Within PET-OMat-S (machine-learned potential), tetragonal Sn2ZnZr (P4/mmm, No. 123) (remark: without LO-TO splitting) is found to have a top zone-centre optical mode of 176 1/cm.

Within HISS, rocksalt InAs (Fm-3m, No. 225) (+2% biaxial strain in the (001) plane) (remark: without LO-TO splitting) is found to have a top zone-centre optical mode of 132 1/cm. When unstrained InAs (F-43m) is measured, the highest zone-centre phonon is 217 cm⁻¹ (at room temperature, by Raman scattering).